Formula & Symmetry & Case & Theory & Remark & Result & experiment \\
\hline
In$_{4}$AsPSb$_{2}$ & Pm & -2% [100] uniaxial strain & PET-OMAD-S (machine-learned potential) & - & elastic strain energy 1.387 meV per atom; uniaxial stress (tension positive) -0.692 GPa & - \\
NaCl-type SnS & - & - & r2SCAN & - & polycrystalline shear modulus in the Voigt-Reuss-Hill approximation 33.41 GPa; E$_{VRH}$ 84.39 GPa; single-crystal elastic constant C11 144.9 GPa; single-crystal elastic constant C12 16.54 GPa; single-crystal elastic constant C44 20.90 GPa; isotropic Poisson ratio (VRH) 0.263 & SnS (Pnma): shear modulus 23.11 GPa (polycrystal, 97% dense, ultrasonic speeds), Young's modulus 39.6 GPa (ultrasonic pulse echo), Poisson's ratio 0.37 (ultrasonic pulse echo) \\
NbW2Mo & Pm & - & PET-MAD-S 1.6 (machine-learned potential) & without LO-TO splitting & highest Γ-point phonon frequency 222 1/cm & - \\
WMoS3Se & P3m1 & at 3 GPa & PBE0@PBE & - & calculated band gap 1.7 eV & - \\
InAl4P5 & R3m & - & PBE & without LO-TO splitting & highest Γ-point phonon frequency 458 1/cm & - \\
Chevrel-phase Mo$_{6}$LiSe$_{8}$ & - & -4.5% biaxial strain parallel to (0001) & GFN1-xTB (tight binding) & - & V/N 19 Å³/atom & - \\
Co₂RuPtSi₈ & Pmm2, no. 25 & - & PBE & - & DOS within ~0.4 eV of E$_{F}$ 0.397 states/eV per atom & - \\
VInO$_{4}$ & I4$_{1}$/a & - & rSCAN & - & calculated minimum direct energy gap 2.059 eV & - \\
Au$_{3}$AsSe$_{3}$ & R3c & - & PBEsol & - & calculated minimum direct energy gap 0.724 eV & - \\
CrAuZn2 & P4/mmm & - & PBE & not the ground state & magnetic moment 0.8 μB per atom & - \\
SnMgN$_{2}$ & P3m1 & at 5 GPa & PET-OMAD-S (machine-learned potential) & without LO-TO splitting & highest Γ-point phonon frequency 675 1/cm & - \\
MoSeTe & P-6m2 & - & rev-vdW-DF2 & - & V/N 23 Å³/atom & - \\
Ba2ZrTiO6 & P4/mmm & started as P4/mmm & PBE & doubtful: it includes the strain energy of another functional's geometry & formation energy -3.2 eV per atom & - \\
Zr$_{2}$SrBa$_{3}$O$_{8}$ & Amm2 & -1.5% [001] uniaxial strain & PBE & - & calculated minimum direct energy gap 3.043 eV & - \\
cubic HfSrO$_{3}$ & Pm$\bar{3}$m & - & RPBE & - & V/N 14 Å³/atom & - \\
NiBiO$_{3}$ & R3c & - & PBE & - & V/N 12 Å³/atom & - \\